Computed values

[SevenNet-0 (machine-learned potential)] SnCr2FeO6 (R3, no. 146): lowest optical phonon at the zone centre (negative if imaginary) = 130.0 cm⁻¹
[PBEsol] RuTa7 (I4/mmm, no. 139) (remark: without LO-TO splitting): highest zone-center phonon frequency = 191 cm⁻¹
[r²SCAN+D3(BJ)] ZrSe3 (zirconium triselenide) (P21/m, no. 11), (001) biaxial strain, ε = +1%: onset of strong absorption (10 per μm) = 1.778 eV, reflectance at 589 nm = 31.37 %, refractive index at 589 nm = 3.430, extinction coefficient at 589 nm = 0.606, refractive index at 193 nm = 1.589, extinction coefficient at 193 nm = 2.182
[PET-MAD-S 1.6 (machine-learned potential)] TaIr3Mg2 (P4/mmm), at 5 GPa: bulk modulus = 173 GPa
[PET-OMAD-S (machine-learned potential)] Co2RuTa (P4/mmm, no. 123), uniaxial strain ε = +1.2% along [100]: lowest optical phonon at the zone centre (negative if imaginary) = 145.7 cm⁻¹
[HISS] CuPd3Fe (Cmcm, no. 63) (remark: doubtful: it relaxed to a cell whose proportions differ from the given one's by over 8%): volume = 14.3 Å³ per atom
[sX-LDA] Ga4NP3 (P3m1, no. 156), external pressure of 12 GPa: computed band gap = 0.00 eV
[OFR2] Pd2Pt2Ba2As3 (I-4m2, no. 119): computed band gap = 0.00 eV
[PET-OMAD-S (machine-learned potential)] Ca2Ta2O7 (calcium pyrotantalate) (Fd-3m, no. 227), uniaxial strain ε = +0.5% along [110]: volume = 12.9 Å³ per atom [measured: unstrained Ca2Ta2O7 (Fd-3m): volume = 12.67 Å³/atom (diffraction)]
[r²SCAN+D3(BJ)] As2S7 (P-1, no. 2): density = 2.838 g/cm³, mean distance to the nearest neighbour = 2.092 Å, lattice constant a = 6.134 Å, lattice constant b = 6.570 Å, lattice constant c = 10.99 Å, mean distance from the As site to its 4 nearest neighbours = 2.210 Å
[PBEsol+DMFT] GaNi7 (I4/mmm, no. 139), using the Fe7Ga cell parameters: largest lasting moment of a d shell in the paramagnet = 0.435 μB, largest instantaneous moment of a d shell = 1.046 μB, mass enhancement of the quasiparticles = 2.328
[PBEsol] ordered Ba0.5Sr0.5Cl2 (P4/mmm, no. 123) (remark: doubtful: two programs disagree under PBEsol): hole mass (harmonic mean over directions) = 1.187 m_e
[PET-OMat-S (machine-learned potential)] SnNa2S2Te (Imm2, no. 44): lowest optical phonon at the zone centre (negative if imaginary) = 58.60 cm⁻¹
[N12] Zn6GeO8 (Fm-3m), at 6 GPa: density of states within about 0.4 eV of the Fermi level = 0.193 states/eV per atom
[r²SCAN-L] CoCu (R-3m), at 10 GPa: net magnetic moment = 0.79 μB per atom
[SCAN0] H2ZnF4 (C2/m, no. 12): computed smallest direct gap = 8.134 eV
[r²SCAN+rVV10] PoSe2 (R-3m, no. 166): volume = 29.5 Å³ per atom
[PET-OMat-S (machine-learned potential)] Fe5ZrTa4 (P4/mmm, no. 123), external pressure of 6 GPa: elastic constant C44 = 59.93 GPa, Poisson's ratio (Hill average) = 0.364, longitudinal speed of sound in a polycrystal = 4.874 km/s, transverse speed of sound in a polycrystal = 2.257 km/s, elastic Debye temperature = 312.1 K
[PET-OMAD-S (machine-learned potential)] Pt3Cu2 (R-3m): volume = 13.7 Å³ per atom
[PBEsol] ordered Ba0.75Ca0.25O (Cmmm, no. 65): mean electron effective mass = 0.52 electron masses
[PBEsol] ZnNaCsS2 (C2/c, no. 15), uniaxial strain ε = +1.5% along [100]: hole mass (harmonic mean over directions) = 0.790 m_e, energy relative to the unstrained cell = 0.195 meV/atom, uniaxial stress, positive in tension = 0.204 GPa
[HSE12] ordered Sc2MnFeSi1.5Ge0.5 (Pm, no. 6), (010) biaxial strain, ε = +1.5%: net magnetic moment = 1.11 μB per atom
[r2SCAN] Ag4SiCS6 (Pm, no. 6) (remark: doubtful): mean electron effective mass = 0.48 electron masses
[r2SCAN] CrRh3 (Pm-3m), +2% biaxial strain in the (001) plane (remark: doubtful): energy relative to the unstrained cell = 11.76 meV/atom, mean in-plane stress, positive in tension = 6.620 GPa